Computed values

Compound, Symmetry, Case, Theory, Remark, Result, lab value
marcasite FeS2, Pnnm, "(010) surface, 10.8 Å film", GGA-PBE, doubtful, mean nearest-neighbor separation 2.192 Å; slab thickness between the outermost nuclei 9.482 Å; shortest interatomic distance d_min 2.114 Å, -
Fe2CoNi, P4/mmm, "Ga substituting for Co, 25% Ga", GGA-PBE, -, DOS near E_F (about ±0.4 eV) 0.886 states/eV per atom; spin polarization P close to the Fermi level -35.80 %; total magnetization of the cell 26.41 Bohr magnetons; largest single-site spin moment (m_max) 2.470 Bohr magnetons, -
MgZnCl4, C2/m, "sheet, 1 layer", DFT-LDA, -, calculated band gap 4.33 eV, -
SnGeSi, "P3m1, #156", "Ge-site As (As_Ge) (site 4 of 4), x_As = 8.33%", GGA-PBEsol, doubtful, total magnetization of the cell 0.321 Bohr magnetons; largest single-site spin moment (m_max) 0.011 Bohr magnetons, -
Na2PdC2, P-3m1, "neutral Na interstitial, 30-atom cell, from the pure elements", GGA-PBE, doubtful: it includes the strain energy of another functional's geometry, E_f 0.21 eV, -
Hf3CN2, "P2_1/m, #11", "neutral C vacancy (V_C), 24-atom supercell", GGA-PBEsol, -, DOS near E_F (about ±0.4 eV) 0.269 states/eV per atom, -
PbF2 (lead difluoride), "P2_12_12_1, #19", "(001) face, thickness t = 8.0 Å", GGA-PBEsol, -, electron affinity (EA) 2.04 eV, -
GeSi3, "C2/m, #12", "(100) face, slab thickness 12.7 Å, H-passivated", GGA-PBEsol, -, E_surf with the bulk solid and H2 molecules as reference states 0.235 J/m², -
In2SeS, -, "Se-site Br (Br_Se) in a sheet, 1 out of 9", r²SCAN, doubtful, work function φ 4.18 eV, -
Ta2AsPO10, "C2, #5", -, GGA-PBEsol, -, enthalpy of formation -2.37 eV per atom, -
ZnTe, F-43m, "(110) surface, 13.1 Å film", GGA-PBEsol, -, IP 5.23 eV, ionisation energy 5.75 eV ((110) face)
Au4N3F3, C2, "(100) surface, 13.4 Å film", r²SCAN, -, IP 5.96 eV, -